Computed values

Crystal  Space group  Functional  Remark  Enthalpy of formation [eV per atom]  experimental value
CSi3  P3m1  PET-OMat-S (machine-learned potential)  -  0.27  -
β-GaAlO3  -  PBE+D3  doubtful: it includes the strain energy of another functional's geometry  -2.45  -
SrAu2O4  I4_1/a  GGA-PBE  doubtful  -1.13  -
Sc4AlInN6  C2/m  GGA-PBE  -  -1.33  -
Co2P  Pnma  r²SCAN  doubtful: it includes the strain energy of another functional's geometry  -0.36  formation enthalpy -45 kcal/mol (298 K)
scandia  R-3  SCAN  doubtful: it includes the strain energy of another functional's geometry  -3.84  Sc2O3 (Ia-3): formation enthalpy -1906.7 kJ/mol (298 K)
Al5In3P6As2  C2  r2SCAN+D3(BJ)  doubtful: it includes the strain energy of another functional's geometry  -0.55  -
TaGe2  P6222  GGA-PBEsol  -  -0.32  -
ScGaYAlN4  Pm  r2SCAN+D3(BJ)  doubtful: it includes the strain energy of another functional's geometry  -1.44  -
barium monosilicide  Cmcm  GGA-PBE  doubtful: it includes the strain energy of another functional's geometry  -0.41  formation enthalpy -100.2 kJ/mol, or -0.5193 eV/atom (powder, Knudsen effusion vapour pressures)
La2NbCrGe6  P-3m1  SevenNet-0 (machine-learned potential)  -  -0.59  -
VRuCoNiSi8  Cm  GGA-PBE  -  -0.29  -